When Al9Si (P4/m, no. 83) is calculated with r2SCAN meta-GGA, the volume is 15.7 A^3/atom. We ran r2SCAN meta-GGA on LiTh3AsO5 (R-3m) and found that its volume is 16.3 A^3/atom. We ran r2SCAN meta-GGA on ThIrB4 (I4/mmm, no. 139) and found that its volume is 11.4 A^3/atom. We ran r²SCAN+rVV10 on beta-copper(I) thiocyanate (P63mc, no. 186) and found that its volume is 16.6 A^3/atom. Measurements on CuSCN (Pbca) find a volume of 16.53 Å³/atom (diffraction). We ran r2SCAN meta-GGA on Li2ZnSi (F-43m, no. 216) and found that its volume is 13.6 A^3/atom. Measurements on Li2ZnSi (P-3m1) find a volume of 16.06 Å³/atom (diffraction). We ran GGA-PBE on Zr2CuAl (Fm-3m, no. 225) and found that its volume is 18.6 A^3/atom. We ran GGA-PBEsol on La4Pt2Au (I-42d, no. 122) and found that its volume is 26.8 A^3/atom. We ran r2SCAN meta-GGA on LaThBe4C4 (P4/mmm, no. 123) and found that its volume is 10.7 A^3/atom. When BaAg2CuTe3 (P4/nmm, no. 129) is calculated with r2SCAN meta-GGA, the volume is 27.6 A^3/atom. When BaSnBr2F2 (P4mm) is calculated with r2SCAN meta-GGA, the volume is 23.5 A^3/atom. We ran r2SCAN meta-GGA on AcTeSe (P4/nmm, no. 129) and found that its volume is 31.4 A^3/atom. When NaZnGe (P63/mmc, no. 194) is calculated with r2SCAN meta-GGA, the volume is 19.4 A^3/atom. We ran r²SCAN+rVV10 on Li2Si6O13 (Aem2) and found that its volume is 12.5 A^3/atom. We ran r²SCAN+U on Li3CrF6 (Fm-3m, no. 225) and found that its volume is 11.0 A^3/atom. We ran r²SCAN+rVV10 on CdGa6Al (Pm) and found that its volume is 19.8 A^3/atom. When BiPdSe (P213, no. 198) is calculated with r2SCAN meta-GGA, the volume is 22.9 A^3/atom. When Y2MgZrSb2 (P-4m2, no. 115) is calculated with r2SCAN meta-GGA, the volume is 25.3 A^3/atom. When PtTlAs (P213, no. 198) is calculated with r2SCAN meta-GGA, the volume is 22.1 A^3/atom. When K2TlCl3 (Cmmm, no. 65) is calculated with r²SCAN+rVV10, the volume is 26.5 A^3/atom. We ran r2SCAN meta-GGA on calcium fluoroberyllate (CaBeF4) (I41/amd, no. 141) and found that its volume is 12.0 A^3/atom. When LiZrP (P63/mmc, no. 194) is calculated with r2SCAN meta-GGA, the volume is 14.8 A^3/atom. We ran r2SCAN meta-GGA on La4Si3 (I4/mmm) and found that its volume is 33.5 A^3/atom. When PtGa (P63/mmc, no. 194) is calculated with r2SCAN meta-GGA, the volume is 16.9 A^3/atom. We ran r²SCAN+rVV10 on Sn4O7 (Pm, no. 6) (no spin) and found that its volume is 13.0 A^3/atom. We ran r2SCAN meta-GGA on EuB6 (Pm-3m) and found that its volume is 10.2 A^3/atom. As measured, EuB6 (Pm-3m) has a volume of 10.51 Å³/atom (diffraction). We ran r2SCAN meta-GGA on barium pernitride (BaN2) (C2/c, no. 15) and found that its volume is 18.5 A^3/atom. Experiment gives it a volume of 18.39 Å³/atom (295 K, diffraction). When Sr2C6P (P-6m2, no. 187) is calculated with r²SCAN+rVV10, the volume is 15.4 A^3/atom. When barium tetrafluoroborate (Ba(BF4)2) (C2/m, no. 12) is calculated with r²SCAN+rVV10, the volume is 12.3 A^3/atom. In the lab, Ba(BF4)2 (C2/m) shows a volume of 12.61 Å³/atom (200 K, diffraction). When bismuth antimonide (BiSb) (R3m, no. 160) is calculated with r²SCAN+D4, the volume is 33.4 A^3/atom. When YNbC2 (P-6m2, no. 187) is calculated with r2SCAN meta-GGA, the volume is 13.6 A^3/atom. When CaCdAsH (P3m1, no. 156) is calculated with r2SCAN meta-GGA, the volume is 20.2 A^3/atom. When Cs2CaF4 (I4/mmm, no. 139) is calculated with r2SCAN meta-GGA, the volume is 21.4 A^3/atom.